Computed values

When Ba3Sn2O7 [Cmmm] (+1% biaxial strain in the (001) plane) is calculated with r2SCAN, the unit-cell parameter a is 4.206 Å, the lattice constant c is 4.063 Å, the D_calc is 6.589 g/cm^3, the average nearest-neighbor distance is 2.253 Å, the minimum first-shell distance around Ba is 2.810 Å and the largest Ba–ligand distance in the first coordination shell is 2.949 Å. When Ru5Ni [P-6m2] is calculated with MACE-MPA-0 (machine-learned potential) (remark: without LO-TO splitting), the maximum zone-center phonon frequency (no LO-TO splitting) is 234 cm⁻¹. We ran r2SCAN on Mg2AuCu [Fm-3m] and found that its DOS within ~0.2 eV of E_F is 0.267 states/eV per atom, its average v_F is 12.56 10⁵ m/s, its ħω_p (directional average) is 8.395 eV and its product of resistivity and electron mean free path, averaged over directions is 9.139 10⁻¹⁶ Ω m². We ran PBEsol on cadmium germanium phosphide chalcopyrite ((110) plane strained biaxially by -1%) and found that its V/N is 21.8 A^3/atom. When unstrained CdGeP2 (I-42d) is measured, the volume is 22.15 Å³/atom (diffraction). We ran r2SCAN on Mo6SiAs [Pm-3] and found that its enthalpy of formation is -0.19 eV atom⁻¹. We ran r2SCAN on FrCs3Br4 [Cmmm] and found that its V/N is 49.8 A^3/atom. When Ta3Sn [P4/mmm] is calculated with PBEsol, the DOS within ~0.2 eV of E_F is 0.812 states/eV per atom, the average v_F is 3.167 10⁵ m/s, the ħω_p (directional average) is 3.900 eV, the unscreened plasma energy in the basal plane is 3.492 eV, the c-axis Drude plasma frequency is 4.609 eV and the product of resistivity and electron mean free path, averaged over directions is 11.71 10⁻¹⁶ Ω m². We ran PBEsol+DMFT on MgZrRhZn [F-43m] and found that its computed energy band gap is 0.00 eV. When MgZn4Se5 [I-4] is calculated with LDA, the Debye temperature Θ_D from the average sound velocity is 256.8 K. When InGa2BSb3P [Cm] is calculated with SOGGA, the minimum optical phonon frequency ω_min at the Γ point (imaginary modes negative) is 22.53 cm⁻¹. When MgCd5S2Te4 [P3m1] (at 6 gigapascals) is calculated with HISS, the V/N is 28.0 A^3/atom. We ran rVV10 on alpha-vanadium pentoxide [Pmmn] and found that its minimum optical phonon frequency ω_min at the Γ point (imaginary modes negative) is 62.28 cm⁻¹. When CuAlSn2O6 [R3] (at 16 gigapascals) is calculated with r2SCAN, the V/N is 10.1 A^3/atom. When Al3PAsSb [P3m1] is calculated with PBEsol, the Debye temperature Θ_D from the average sound velocity is 367.6 K. We ran MACE-MPA-0 (machine-learned potential) on Rh2ZnAl [P4/mmm] and found that its stiffness matrix element C44 is 106.0 GPa, its Poisson's ratio (Voigt–Reuss–Hill average) is 0.272, its polycrystalline longitudinal elastic wave velocity v_l is 5.719 km/s, its transverse acoustic velocity v_T in polycrystalline form is 3.200 km/s and its Debye temperature Θ_D from the average sound velocity is 443.6 K. We ran r2SCAN on ζ′-Au5Sn (at 20 gigapascals) and found that its minimum optical phonon frequency ω_min at the Γ point (imaginary modes negative) is 53.70 cm⁻¹. We ran Stillinger-Weber (force field) on Cd5Hg2S6Se [Imm2] (+2% axial strain along [100] at fixed cross-section) (remark: without LO-TO splitting) and found that its maximum zone-center phonon frequency (no LO-TO splitting) is 375 cm⁻¹. When Li4BaAs2 [R-3m] is calculated with evGW@r²SCAN, the computed lowest direct band-gap energy E_dir is 2.078 eV. We ran r2SCAN on TiGeO4 [Pmma] ((2,2) superlattice) and found that its avg. distance from Ge to its 6 NNs is 1.895 Å. We ran r2SCAN on Si3As4 [P-43m] and found that its D_calc is 4.214 g/cm^3, its average nearest-neighbor distance is 2.398 Å, its unit-cell parameter a is 5.329 Å and its Si-site bond length averaged over the 4 nearest neighbours is 2.398 Å. When BaSrAg [I4mm] is calculated with HSE06 (remark: doubtful), the average v_F is 4.009 10⁵ m/s. We ran r2SCAN on ordered Cd0.75Zn0.25S0.25Te0.75 [R3m] ((11-20) plane strained biaxially by -3%) and found that its elastic strain energy is 13.51 meV/atom and its ⟨σ_∥⟩ (tension positive) is -2.322 GPa. We ran HSE06 on TaCr2Mn [F-43m] ((111) plane strained biaxially by -1.2%) and found that its computed energy band gap is 0.00 eV. When In2Al2N3As [Cmm2] (at 3 gigapascals) is calculated with HSE12, the V/N is 14.9 A^3/atom. When InGaS2 [R3m] (+1% uniaxial strain along [0001], other dimensions held) is calculated with HSE06+D3(BJ), the computed energy band gap is 2.01 eV. We ran PBEsol on Sc3S [Cmcm] (remark: without LO-TO splitting) and found that its maximum zone-center phonon frequency (no LO-TO splitting) is 295 cm⁻¹. When Na2Pd3 [Immm] is calculated with PBEsol, the DOS within ~0.2 eV of E_F is 0.530 states/eV per atom. When Ba3Ti2O7 [Fmm2] (-2.25% uniaxial strain along [010], other dimensions held) is calculated with r2SCAN (remark: without LO-TO splitting), the maximum zone-center phonon frequency (no LO-TO splitting) is 662 cm⁻¹. We ran HSE06 on BaSrPd2Ge6 [Amm2] and found that its DOS within ~0.4 eV of E_F is 0.294 states/eV per atom, its highest Γ-point phonon frequency of the simulation cell is 219.4 cm⁻¹ and its ΔH_mix relative to BaPdGe3 (I4mm) and SrPdGe3 (I4mm) is 1.928 meV/atom. When VMn2Zn [P4/mmm] is calculated with r2SCAN (remark: doubtful), the V/N is 14.0 A^3/atom. We ran r2SCAN on LiBaN [Pnma] (remark: doubtful: two programs disagree under PBEsol) and found that its V/N is 18.5 A^3/atom. We ran r2SCAN on CsLiZnS2 [I-4m2] and found that its V/N is 23.1 A^3/atom.